Calculated properties

Sc-Cu compound ScCu$_{2}$ (space group I4/mmm) / r2SCAN / ΔH$_{f}$: -0.2 eV atom⁻¹
calcium gallium oxide Ca$_{2}$Ga$_{2}$O$_{5}$ (space group Ima2) / HSE06 / calculated energy gap: 4.0 eV
ScSbTe$_{3}$ (space group R3m) / r2SCAN / V/N: 32 Å^3/atom
potassium lead fluoride K$_{2}$PbF$_{4}$ (space group Pbam) / HSE06 / calculated energy gap: 5.1 eV
SrMgSi (space group Pnma) / LAK / net magnetization: 0.0 μ_B/atom
brucite Mg(OH)$_{2}$ / r2SCAN+rVV10 / ΔH$_{f}$: -1.9 eV atom⁻¹ [expt.: formation enthalpy = -924.8 kJ/mol (298.15 K, assessed experimental reference value)]
K$_{2}$Cu(SeO$_{4}$)$_{2}$·6H$_{2}$O (space group P2$_{1}$/c) / r2SCAN+U+rVV10 / ρ$_{calc}$: 2.68 g/cm3 / E$_{compound}$ − E$_{competing}$ phases: -3 meV/atom
WC-type ZrSe / the RPA on a reaction (on r2SCAN's orbitals) / average potential for lithium uptake down to 0.05 V in the random phase approximation: 0.62 V
cadmium manganese sulfide CdMnS$_{2}$ (space group P3m1), (11$\bar{2}$0) slab / r2SCAN / surface energy per unit area: 0.5 J/m²
LiAsTeO$_{6}$ (space group P312) / diffusion Monte Carlo on cohesion (with LDA's fixed nodes, against r2SCAN) / cohesive energy correction ΔE$_{coh}$ from diffusion quantum Monte Carlo: -0.13 eV atom⁻¹
Ba$_{4}$Si$_{3}$Br$_{2}$ (space group P2$_{1}$/c) / r2SCAN+rVV10 / net magnetization: 0.0 μ_B/atom
α-MnMoO4 (space group C2/m) / r2SCAN+U / net magnetization: 0.0 μ_B/atom